cubic Mg₂Si by LDA (remark: doubtful: the gap is so narrow that the bands may be crossed or inverted) => calculated Eg^dir 2.004 eV; vs measured: smallest direct gap = 2.27 eV (antifluorite, E0 transition at k = 0, tentative assignment, electroreflectance)
10H-ZnS (P6₃mc), ε_biax = +0.75% in the (112̄0) plane by HSE => calculated Eg^dir 3.308 eV; vs measured: ZnS (sphalerite, F-43m): band gap = 3.8 eV (p-type)
Hf-Nb-Cu compound HfNbCu (P4/nmm) by RPA@r²SCAN (remark: doubtful: it includes the strain energy of another functional's geometry) => formation energy -0.08 eV per atom
Li₂SiS₃ (Cc) by SevenNet-l3i5 (machine-learned potential) => bulk modulus K 30 GPa
Sn2PtS4Se2 (C2/m), +1% biaxial strain in the (100) plane, other dimensions held by GW (G0W0 from HSE06) => calculated VBM–CBM gap 1.54 eV
hafnium cobalt zinc germanide (HfCo₂ZnGe₂) (P3̄m1) by r²SCAN => volume per atom 14.0 Å3/atom
zirconium manganese oxide (ZrMn₂O₆) (P3̄1m), P = 5 GPa by r²SCAN0 (remark: not the ground state) => calculated VBM–CBM gap 4.67 eV
BAl₂N₃ (Cc), ε_biax = -2% in the (100) plane by r²SCAN => static εr 8.7
1T-TaS2 (P-3m1) by SCAN+rVV10 => volume per atom 19.2 Å3/atom; vs measured: TaS2 (Fmm2): volume = 35.06 Å³/atom (diffraction)
B₃N₂As (I4̄m2), uniaxially strained by +2.25% along [110] by HSE => calculated Eg^dir 1.968 eV
Pt-Ga compound Pt₅Ga (P6̄2m) by r²SCAN+D3(BJ) => volume per atom 14.9 Å3/atom
HgZnCd₂SSe₃ (Cm) by SevenNet-0 (machine-learned potential) => bulk modulus K 47 GPa
La6Sc2SO (Fm-3m) by GGA-PBEsol => bulk modulus K 56 GPa
Cu7Te (Fm-3m), on the lattice of Pd7Te by GGA-PBEsol => density of states N(E) averaged over approximately EF ± 0.2 eV 0.397 states/eV per atom
rubidium thorium lead sulfide (Rb₂ThPbS₄) (P2/m) by MS0 => effective mass of electrons 0.96 m_0
Ru-Pt-Rh-Al compound RuPtRhAl₃ (Amm2) by GGA-PBEsol (remark: without LO-TO splitting) => highest-frequency Γ mode without LO–TO splitting 372 cm-1